MgTaSb [P4/nmm] / LDA / atomic volume: 20.4 Å³ per atom
Mg2La2Pd [I4/mmm, #139], +3% isotropic strain within the (001) plane / BEEF-vdW / atomic volume: 28.4 Å³ per atom
Nb2VCu [Ama2] / r²SCAN / atomic volume: 15.5 Å³ per atom
SrAg2PbS4 [I-42m], -1.5% uniaxial strain along [100] / r²SCAN / atomic volume: 23.6 Å³ per atom
SnTiO3 [P21/m, #11], -1.2% isotropic strain within the (010) plane / r2SCAN+rVV10 / atomic volume: 13.8 Å³ per atom
LiAlSe2 [P-3m1, #164] / LDA / atomic volume: 17.7 Å³ per atom
MoBr6 [R-3], at 8 GPa / r2SCAN+rVV10 / atomic volume: 23.2 Å³ per atom
MgAlIn2 [I-4m2], +3% biaxial strain in the (001) plane / LAK / atomic volume: 23.2 Å³ per atom
M'-YTaO4, -1% isotropic strain within the (010) plane / r²SCAN / atomic volume: 12.1 Å³ per atom [experimental value: unstrained YTaO4 (P2/c): volume 12.25 Å³/atom (diffraction)]
hexagonal CdTe, +2% isotropic strain within the (11-20) plane / SevenNet-l3i5 (machine-learned potential) / atomic volume: 37.1 Å³ per atom [experimental value: unstrained CdTe (F-43m): volume 34.01 Å³/atom (diffraction)]
In2SSe2 [C2/m, #12] / PET-MAD-S 1.6 (machine-learned potential) / atomic volume: 25.4 Å³ per atom
CoFePt2 [I-4m2, #119] / TM (remark: not the ground state) / atomic volume: 13.3 Å³ per atom
In4Al3P6As [R3m, #160] / r²SCAN / atomic volume: 23.8 Å³ per atom
SrLaAgSe3 [Cmcm, #63] / BEEF-vdW / atomic volume: 28.6 Å³ per atom
Hf3S4Te2 [C2/m, #12], +1% isotropic strain within the (100) plane / r2SCAN+D3(BJ) / atomic volume: 26.7 Å³ per atom
LaRu2Al2 [I4/mmm] / HSE06 / atomic volume: 19.0 Å³ per atom
YCuGa5 [P4/mmm, #123] / PET-OMat-S (machine-learned potential) / atomic volume: 18.5 Å³ per atom
TiNbMo2 [Pm, #6] / revTPSS / atomic volume: 16.1 Å³ per atom
Pt2B [P63/mmc, #194] / SevenNet-0 (machine-learned potential) (remark: doubtful: it relaxed to a cell whose proportions differ from the given one's by over 8%) / atomic volume: 13.0 Å³ per atom
W3Mo3Rh2 [P-4m2] / LDA / atomic volume: 14.8 Å³ per atom
Zn5SSe4 [I4/mmm, #139] / MACE-MPA-0 (machine-learned potential) / atomic volume: 18.8 Å³ per atom
LiBeP [R-3m, #166] / r2SCAN+D3(BJ) / atomic volume: 13.1 Å³ per atom [experimental value: LiBeP (P4/nmm): volume 13.15 Å³/atom (diffraction)]
RbGaBr2Cl [P-1, #2] / LDA / atomic volume: 31.4 Å³ per atom
NiSnO3 [R-3, #148], [11-20] axis strained uniaxially by -0.75% / rigid-ion Morse (force field) / atomic volume: 11.2 Å³ per atom
Na3H2F [I4/mmm, #139] / HSE06 / atomic volume: 13.3 Å³ per atom
BaAu2SiTe3Se [P1, #1], [100] axis strained uniaxially by +0.8% / HSE06 / atomic volume: 32.9 Å³ per atom
C2F6O3 [P-1, #2], at 4.5 GPa / r2SCAN+D3(BJ) / atomic volume: 9.9 Å³ per atom [experimental value: C2F6O3 (P-1) at ambient pressure: volume 12.73 Å³/atom (diffraction)]
TaVN2 [Pmma, #51] / MACE-MPA-0 (machine-learned potential) / atomic volume: 10.0 Å³ per atom
La3ZnCd [Cmcm, #63] / GGA-PBEsol / atomic volume: 28.0 Å³ per atom
PdZnF4 [I-4] / CAM-B3LYP (remark: doubtful: it relaxed to a cell whose proportions differ from the given one's by over 8%) / atomic volume: 15.6 Å³ per atom
Mg2Pd3Zn [P4/mmm, #123] / MACE-MPA-0 (machine-learned potential) (remark: doubtful: it relaxed to a cell whose proportions differ from the given one's by over 8%) / atomic volume: 15.5 Å³ per atom
PdSe [P42/mmc, #131], at 6 GPa / LDA / atomic volume: 19.6 Å³ per atom [experimental value: PdSe (P42/mbc) at ambient pressure: volume 19.50 Å³/atom (153 K, diffraction)]